{"compound": "tricalcium tungstate (Ca3WO6)", "space_group": "C2/m, no. 12", "method": "N12-SX", "calculated bandgap [eV]": 4.82, "measured": "Ca3WO6 (P21/c): band gap 3.6 eV (powder, diffuse reflectance)"}
{"compound": "Hf2PdH2", "space_group": "I4/mmm", "method": "r²SCAN", "calculated bandgap [eV]": 0.00}
{"compound": "ordered Sn0.6Si0.3Ge0.1", "space_group": "R3m, no. 160", "system": "under an applied pressure of 6 GPa", "method": "N12", "calculated bandgap [eV]": 0.00}
{"compound": "arsenic triselenide (As2Se3)", "space_group": "P-3m1, no. 164", "system": "(0001) plane strained biaxially by +1.6%", "method": "rev-vdW-DF2", "calculated bandgap [eV]": 0.27, "measured": "unstrained As2Se3 (amorphous): optical gap 1.76 eV (298 K, Tauc gap)"}
{"compound": "AgLa2C3O9F", "space_group": "P-6m2, no. 187", "method": "EV93", "calculated bandgap [eV]": 3.29}
{"compound": "SnSi2P3", "space_group": "P1, no. 1", "method": "HISS", "calculated bandgap [eV]": 1.06}
{"compound": "Pb3GeSi6", "space_group": "R3m", "method": "HISS", "calculated bandgap [eV]": 0.00}
{"compound": "Mo2Ru", "space_group": "I4/mmm, no. 139", "system": "constrained to the Ta2Ru lattice", "method": "rMS-RPBEl", "calculated bandgap [eV]": 0.00}
{"compound": "KSnH", "space_group": "Ama2, no. 40", "system": "-3% (001) biaxial strain, out-of-plane dimension fixed", "method": "N12-SX", "calculated bandgap [eV]": 0.89}
{"compound": "Ta2CrFe", "space_group": "Fm-3m, no. 225", "system": "(001) plane strained biaxially by +3%", "method": "HSE", "calculated bandgap [eV]": 0.00}
{"compound": "ordered In0.25Al0.75P0.5As0.5", "space_group": "R3m, no. 160", "system": "(0001) plane strained biaxially by -1%", "method": "r2SCAN0", "calculated bandgap [eV]": 2.72}
{"compound": "GaAl5SbAs5", "space_group": "P3m1, no. 156", "system": "(0001) plane strained biaxially by -4.5%", "method": "evGW0@r2SCAN", "calculated bandgap [eV]": 0.88}
{"compound": "CuScS2", "space_group": "I-42d, no. 122", "method": "HSE12s", "calculated bandgap [eV]": 2.46, "measured": "CuScS2 (P3m1): band gap 2.05 eV (powder, diffuse reflection spectroscopy)"}
{"compound": "Sc3GaO", "space_group": "Pm-3m, no. 221", "method": "WC", "calculated bandgap [eV]": 0.00}
{"compound": "RbCN", "space_group": "Pmmn, no. 59", "method": "HSE", "calculated bandgap [eV]": 6.92}
{"compound": "Zr4NiCu", "space_group": "I422, no. 97", "method": "HSE", "calculated bandgap [eV]": 0.00}
{"compound": "SrBi2O4", "space_group": "C2/m, no. 12", "system": "+1.5% (100) biaxial strain, out-of-plane dimension fixed", "method": "HSE06+D3(BJ)", "calculated bandgap [eV]": 3.75}
{"compound": "Sr2NiI6", "space_group": "C2/m, no. 12", "method": "HSE", "calculated bandgap [eV]": 1.72}
{"compound": "Cs2LiAlF6", "space_group": "P-3m1, no. 164", "system": "constrained to the Cs2LiRhF6 lattice", "method": "DSH", "calculated bandgap [eV]": 13.16}
{"compound": "Ga2SnTe", "space_group": "I-42d, no. 122", "method": "revTPSS", "remark": "doubtful: the gap is so narrow that the bands may be crossed or inverted", "calculated bandgap [eV]": 0.05}
{"compound": "YNi3Cu2", "space_group": "P6/mmm, no. 191", "system": "(0001) plane strained biaxially by +0.75%", "method": "HSE12s+SOC", "calculated bandgap [eV]": 0.00}
{"compound": "PbSi3CGe3", "space_group": "Pmm2, no. 25", "system": "(100) plane strained biaxially by +1.2%", "method": "GFN1-xTB (tight binding)", "remark": "doubtful: so small a gap may close between the k-points", "calculated bandgap [eV]": 0.03}
{"compound": "TlErTe2", "space_group": "R-3m, no. 166", "method": "PBEsol+SOC", "remark": "not the ground state", "calculated bandgap [eV]": 0.00}
{"compound": "BaTiNb2O8", "space_group": "P-3m1", "system": "+1.5% uniaxial strain along [11-20]", "method": "vdW-DF3-opt2", "calculated bandgap [eV]": 2.97}
{"compound": "HfSiCSn", "space_group": "P3m1", "system": "on the lattice of GeSiCSn", "method": "HISS", "calculated bandgap [eV]": 0.00}
{"compound": "cesium auride (CsAu)", "space_group": "P-6m2, no. 187", "method": "DD-r2SCANH", "calculated bandgap [eV]": 3.59, "measured": "CsAu (CsCl type, Pm-3m): optical gap 2.6 eV (298 K)"}
{"compound": "NiTeO", "space_group": "P4/nmm, no. 129", "method": "HSE12s", "remark": "doubtful: it relaxed to a cell whose proportions differ from the given one's by over 8%", "calculated bandgap [eV]": 0.44}
{"compound": "Pt3S2Se4", "space_group": "P3m1, no. 156", "method": "rev-vdW-DF2", "calculated bandgap [eV]": 0.00}
{"compound": "SrNiAuAg", "space_group": "R3m, no. 160", "method": "OFR2", "calculated bandgap [eV]": 0.00}
{"compound": "LiSi2P3", "space_group": "Imm2", "method": "r2SCAN-L", "calculated bandgap [eV]": 0.38}
{"compound": "Ag2HgSnS2Se2", "space_group": "Fmm2, no. 42", "method": "PBEsol0", "calculated bandgap [eV]": 1.11}
{"compound": "Mg2Cd3Te5", "space_group": "I-4m2", "method": "DD-r2SCANH+SOC", "calculated bandgap [eV]": 2.33, "measured": "Cd0.6Mg0.4Te (alloy, F-43m): band gap 2.35 eV (film, 5 K)"}